{"compound": "La2Pr2O4Se3", "space_group": "Amm2", "method": "HSE06", "formation energy [eV atom⁻¹]": -2.94}
{"compound": "KHgF₃", "space_group": "R3m", "measured": "KHgF3 (Cmmm): volume 17.15 Å³/atom (diffraction)", "method": "r²SCAN", "average volume per atom [Å3/atom]": 19.3}
{"compound": "Si: silicon with 1 O and 3 H added, in charge state −1, structure 68ca76", "method": "r²SCAN", "energy relative to the initial configuration [eV]": -0.90}
{"compound": "CuI:Se (N_Se = 10^16 cm⁻³, T_growth = 350 °C, anion share = 1)", "method": "VASP (PBEsol with hybrid band edges)", "log10 p (cm^-3)": 19.48, "common logarithm of the solubility per cubic centimeter": 17.35, "solute supersaturation Δμ [eV]": -0.0850}